First-principles data

Crystal	Symmetry	Case	Functional	Volume [Å³ per atom]	measured
CHfN5W5	P3m1	-	DFT (PBEsol)	10.6	-
Ge2O6ScTa	Fm-3m	-	MACE-MPA-0 (machine-learned potential)	13.3	-
C2Lu6SnZn	P4/mmm	-	DFT (PBEsol)	20.6	-
SeSnTe4Zn4	R3m	-	DFT (PBEsol)	25.1	-
AuCoCuIn	F-43m	-1.2% equibiaxial strain in (110)	DFT-LDA	13.8	-
As5In8P3	Pm	-	GFN1-xTB (tight binding)	27.5	-
GeO4Ti	P-3m1	25% unlike-species pairs, P-3m1 ordering	rigid-ion Morse (force field)	22.0	-
copper(II) chloride (CuCl2)	P21/c	-	DFT (PBE)	21.1	CuCl2 (C2/m): volume 21.92 Å³/atom (diffraction)
Al2O6PbZr	I-42m	-	DFT (PBE)	10.6	-
wurtzite boron phosphide	P63mc	-	DFT (PBE)	11.7	BP (F-43m): volume 11.77 Å³/atom (diffraction)
O6RbTe2	Fd-3m	-	DFT (PBE)	16.2	-
VCoSi	F-43m	-	SevenNet-l3i5 (machine-learned potential)	13.5	VCoSi (Pnma): volume 12.23 Å³/atom (293 K, diffraction)
AlC3TaZr	C2/c	-	PW91	11.5	-
hafnium titanate (HfTiO4)	P2/c	-1% uniaxial strain parallel to [001]	DFT (PBE)	11.3	-
NbS4W	Cm	+2.4% equibiaxial strain in (100)	PBE+D3(BJ)	18.5	-
BaNiS2	P4/nmm	-	PET-MAD-S 1.6 (machine-learned potential)	21.6	volume 21.82 Å³/atom (diffraction)